compound  symmetry  system  experiment  theory  remark  result
ordered Mg₀.₂₅Cd₀.₇₅Se₀.₂₅Te₀.₇₅  P3m1  -  -  r²SCAN-L  -  computed minimum vertical band gap 0.932 eV
Hf₂PdNi₃Al₂  P3m1  neutral point defect Hf_{Pd}, 32-atom cell  -  HSE06  -  electronic density of states near the Fermi level (within about 0.4 eV) 0.368 states/eV per atom
CuFeBr2I2  P1  S substituting for I (site 1 of 2), 1 in 8  -  HSE06  -  computed max. energy gap near E_F 1.285 eV; computed gap between the highest occupied and lowest unoccupied levels 1.285 eV; total spin moment m_s of the cell 1 μB; largest local magnetic moment (spin contribution) 3.930 μB
FeNbF₆  Fm-3m  -  -  HSE06  -  largest local magnetic moment (spin contribution) 3.747 μB
(010)-oriented V₅Cu surface  Cmmm  12.0 Å film  -  r²SCAN+rVV10  -  electronic density of states near the Fermi level (within about 0.2 eV) 1.484 states/eV per atom
ordered In₀.₅Al₀.₂₅Ga₀.₂₅Se  P1  -  -  GGA-PBEsol  -  formation energy -0.54 eV atom⁻¹
(11-20)-oriented ordered Hf₀.₅Zr₀.₅Pd₂In surface  P-6m2  11.2 Å film  -  GGA-PBEsol  -  electronic density of states near the Fermi level (within about 0.2 eV) 0.732 states/eV per atom
(100)-oriented CrRh₂Co surface  I4/mmm  7.4 Å film  -  HSE06  -  electronic density of states near the Fermi level (within about 0.2 eV) 0.497 states/eV per atom; spin polarization ratio near the Fermi energy 33.60 %; largest local magnetic moment (spin contribution) 3.763 μB
AgSO₄  I-4  -  -  MACE-MPA-0 (machine-learned potential)  doubtful: it relaxed to a cell whose proportions differ from the given one's by over 8%  lowest zone-center optical phonon frequency (negative if imaginary) 33.24 cm-1
monoclinic GaTe  -  2D form, 1 layer  -  rev-vdW-DF2  -  electron affinity χ 3.80 eV
AgBiSBr2  Cmcm  neutral Ag vacancy, 30-atom cell  -  r²SCAN+D3(BJ)  doubtful: the moment doesn't fit the electron count, so bands are partly filled on this k-mesh  total spin moment m_s of the cell 0.543 μB; largest local magnetic moment (spin contribution) 0.057 μB
Nb2Pd3  Fmmm  -  -  MS-B86bl  -  electronic density of states near the Fermi level (within about 0.4 eV) 0.722 states/eV per atom
MnFePt₂Ni₄  C2/m  point defect Zn_{Fe}, 1 in 4  -  GGA-PBEsol  doubtful: it relaxed to a cell whose proportions differ from the given one's by over 8%  electronic density of states near the Fermi level (within about 0.4 eV) 1.302 states/eV per atom; spin polarization ratio near the Fermi energy -24.28 %; total spin moment m_s of the cell 32.19 μB; largest local magnetic moment (spin contribution) 3.227 μB
(100)-oriented YRh₂Zn₂ surface  P4/mbm  14.4 Å film  -  GGA-PBEsol  -  workfunction 4.46 eV
In5NAs3Sb  R3m  (11-20) surface, 8.4 Å film  -  GGA-PBEsol  -  surface energy γ 0.32 J m-2
MnSb2  Pa-3  -  MnSb2 (Pnnm): ordered moment = 2.7 μB (for Mn, 4 K, powder neutron diffraction)  BEEF-vdW  -  electronic density of states near the Fermi level (within about 0.4 eV) 0.484 states/eV per atom; spin polarization ratio near the Fermi energy -27.26 %; largest local magnetic moment (spin contribution) 3.129 μB
(110)-oriented Mn₃Pt₂Ni₅ surface  Pmmm  8.4 Å film  -  HSE06  -  electronic density of states near the Fermi level (within about 0.2 eV) 0.237 states/eV per atom; spin polarization ratio near the Fermi energy -33.18 %; largest local magnetic moment (spin contribution) 4.218 μB
4H-AgI  P63mc  sheet, 1 layer  -  rVV10  -  VBM depth below vacuum 5.82 eV
Cs₂KRhCl₆  Fm-3m  neutral point defect Cs_{K}, 40-atom cell, from the pure elements  -  r²SCAN  -  E_f 0.62 eV
Ta₃B₄  Immm  point defect Bi_{Ta} (7-fold site), 1 in 15  -  GGA-PBEsol  -  electronic density of states near the Fermi level (within about 0.4 eV) 0.283 states/eV per atom
ordered Cs₀.₅Rb₀.₅TlI₂  P2/m  -  -  HSE06  -  computed max. energy gap near E_F 3.786 eV; computed gap between the highest occupied and lowest unoccupied levels 3.786 eV
LaRhCuZn  R3m  neutral point defect V_{Cu}, 32-atom cell  -  HSE06  -  electronic density of states near the Fermi level (within about 0.4 eV) 0.403 states/eV per atom
MoRuCoAl₉  R3  point defect Ni_{Co}, 1 in 4  -  r²SCAN  -  electronic density of states near the Fermi level (within about 0.4 eV) 0.269 states/eV per atom; spin polarization ratio near the Fermi energy -20.10 %; largest local magnetic moment (spin contribution) 1.312 μB
(111)-oriented L12 UIr₃ surface  -  6.9 Å film  bulk UIr3 (AuCu3 type, Pm-3m): band gap = 0 eV (a metal, no gap)  HSE06  -  computed energy band gap 0.00 eV